Calculated properties

Calculations on the (101) facet of Pt3Ga2Si4 (No. 59) with r²SCAN yield an E_vac − E_F of 4.85 eV. Calculations on NiNb4Se8 (No. 194) with r²SCAN yield a modulus of rigidity of 49 GPa and a modulus of elasticity in tension of 118 GPa. With r²SCAN, we obtain for the (10-1) facet of Ca5MgMn11BeP12 (No. 1) (remark: may be polar) a specific surface energy of 1.19 J m-2. Calculations on Hf4CN3 (No. 221) with r²SCAN yield an enthalpy of formation of -1.73 eV per atom. Calculations on the (010) facet of Ir3AuSn4 (No. 31) (slab: large) with learned potential, on a structure that it relaxed and DFT didn't yield a MLIP adsorption energy of H (MLIP-relaxed structure, no DFT relaxation) of -0.24 eV, a MLIP adsorption energy of S (MLIP-relaxed structure, no DFT relaxation) of -0.21 eV and a MLIP-predicted adsorption energy difference (H minus S) at the MLIP-optimized geometry without DFT reoptimization of -0.03 eV. With r²SCAN, we obtain for Y2ThRu (No. 62) a magnetization M of 0.00 μB/atom. Calculations on Rh5Cd2SiB2 (P4/mbm) with r²SCAN yield an enthalpy of formation of -0.49 eV per atom. Calculations on La8CoTe7 (Fm-3m) with r2SCAN+rVV10 yield a bulk modulus B_0 of 56 GPa. Calculations on Pt2BP7F24 (No. 6) with HSE06+D3 yield a theoretical band-gap energy of 3.83 eV. Calculations on Ag2In2TeS3 (No. 5) with r2SCAN+rVV10 yield a mean atomic volume of 26.2 Å³/atom. Calculations on ZnBeS2 (No. 216) with r²SCAN yield an enthalpy of formation of -1.05 eV per atom. Calculations on HgCd2F6 (Immm) with r2SCAN+rVV10 yield a mean atomic volume of 13.2 Å³/atom. Experiment gives PtTe2 (P-3m1) a volume of 24.43 Å³/atom (diffraction). With r2SCAN+rVV10, we obtain for PtTe2 (R-3m) a mean atomic volume of 27.1 Å³/atom. Calculations on the (011) surface of KHg2InS4 (I222) with r²SCAN yield a specific surface energy of 0.21 J m-2. With r²SCAN, we obtain for the (40-1) surface of Zr5Ge2 (C2/c) a specific surface energy of 1.85 J m-2. With r²SCAN, we obtain for the (051) facet of Pt3Ga2GeSi3 (No. 44) a specific surface energy of 1.03 J m-2. With r2SCAN+rVV10, against HSE06's band edges, we obtain for sulfur-site phosphorus (P_S) in Cd5Al4S11 (No. 5) a defect donor level below the conduction band edge of 2.17 eV, an acceptor level above the VBM of 1.96 eV, a depth of the deepest CTL from the closest band edge of 1.31 eV, an acceptor-related emission peak energy of 1.34 eV and a classical barrier for nonradiative carrier capture of 0.73 eV. With r²SCAN, we obtain for TlY2BiO7 (No. 14) a magnetization M of 0.00 μB/atom. With r2SCANh, we obtain for Ag23PbZnO4(PO4)7 (P1) a mean atomic volume of 13.8 Å³/atom. With r²SCAN, we obtain for LiCuBeSnS4 (I-4) a clamped-ion permittivity ε_∞ computed with the r2SCAN functional of 6.67. With r²SCAN, we obtain for an interstitial hydrogen atom (H_i) in Sc6V24C25 (No. 83) a H–host binding energy for a single guest atom of 0.45 eV, a ΔV_rel(H_i) of 0.3 Å^3 and a change in total magnetic moment of the cell on adding one H atom of 0.00 μ_B. With r²SCAN, we obtain for Rb2CdO2 (No. 60) a mean atomic volume of 21.2 Å³/atom. With rev-vdW-DF2, we obtain for Ta4Nb2RhSe2 (I4/mmm) an enthalpy of formation of -0.37 eV per atom. With r²SCAN, we obtain for Cd3In2Sn3O12 (No. 11) a modulus of rigidity of 75 GPa and a modulus of elasticity in tension of 198 GPa. As measured, FeAl (Pm-3m) has a formation enthalpy of -50 kJ/mol (thermochemical measurement). Calculations on FeAl (P4/mmm) with r²SCAN yield an enthalpy of formation of -0.25 eV per atom. Calculations on Hf3Pb2C2 (No. 187) with r²SCAN yield a bulk modulus B_0 of 112 GPa. With optB86b-vdW, we obtain for PbBi2O4 (R-3m) a mean atomic volume of 19.7 Å³/atom. With HSE, we obtain for Li13MgScZr6N14 (P3) a theoretical band-gap energy of 2.89 eV. With DFT-LDA, we obtain for the (100) facet of ZrNi4Sb2 (No. 136) (spin polarisation off) (remark: perhaps lowered by a distortion) a specific surface energy of 1.44 J m-2. With r²SCAN, we obtain for a neutral missing oxygen atom (v_O) in K2BiPaO6 (No. 216) (O-rich) a formation enthalpy of 0.65 eV. With r2SCAN+rVV10, we obtain for Hg11Cd9Te4S16 (No. 81) a magnetization M of 0.00 μB/atom. Calculations on Zn2In3Sn2N7 (No. 143) with r2SCAN+rVV10 yield a bulk modulus B_0 of 144 GPa.